Calculated properties

the titanium molybdenum nitride TiMoN₂ (Pmm2, orthorhombic) was studied in PET-OMat-S (machine-learned potential), where its V/N equals 9.9 Å³ per atom. Within MACE-MPA-0 (machine-learned potential), ordered In₀.₅Ga₀.₅AlO₃ (R3, rhombohedral) is found to have a V/N of 10.0 Å³ per atom. Zr2Se3S (Cm) (+1% biaxial strain in the (100) plane, other dimensions held) was studied in HSE06@PBE (remark: doubtful: the step to a band edge, which was taken from another method's bands, may not hold here), where its calculated minimum direct band gap equals 1.050 eV. Within DFT-PBEsol, BaPbTi2O6 (P4/mmm) (at 15 GPa) is found to have a ΔV/V of -6.720 %. Within DFT-r2SCAN, Na2NCl (P-6m2) is found to have a DOS near E_F (about ±0.2 eV) of 0.293 states/eV per atom. Within HSEsol, a freestanding sheet of hafnium selenide HfSe₂ is found to have an ionization potential (IP) of 6.15 eV. β-MoGe₂ was studied in DFT-PBEsol, where its V/N equals 14.8 Å³ per atom. As measured, MoGe2 (Pnma) has a volume of 15.65 Å³/atom (diffraction). Within PET-MAD-S 1.6+D3(BJ) (machine-learned potential), the scandium bismuth aluminum oxide ScBiAl₂O₆ (R3, rhombohedral) (uniaxial strain ε = +1.6% along [1-100]) is found to have a V/N of 10.3 Å³ per atom. Within PET-OMat-S (machine-learned potential), hexagonal ReB₂ (at a pressure of 8 GPa) is found to have a V/N of 9.0 Å³ per atom. In experiments on ReB2 (P63/mmc) at ambient pressure, the volume is 9.08 Å³/atom (diffraction). HfTi3VN5 (Cm) (+1% biaxial strain in the (100) plane) was studied in DFT-r2SCAN, where its DOS near E_F (about ±0.2 eV) equals 0.373 states/eV per atom, its strain energy per atom equals 3.097 meV/atom and its average in-plane stress (tensile positive) equals 5.356 GPa. Within DFT-PBEsol, the silver aluminum hafnium oxide AgAlHf₂O₆ (P4/mmm, tetragonal) (remark: doubtful) is found to have a DOS near E_F (about ±0.2 eV) of 0.164 states/eV per atom. Within DFT-r2SCAN, corderoite (Hg₃S₂Cl₂) (at a pressure of 2 GPa) is found to have a calculated electronic band gap of 2.47 eV. In the lab, Hg3S2Cl2 (I213) at ambient pressure shows a band gap of 2.56 eV (indirect).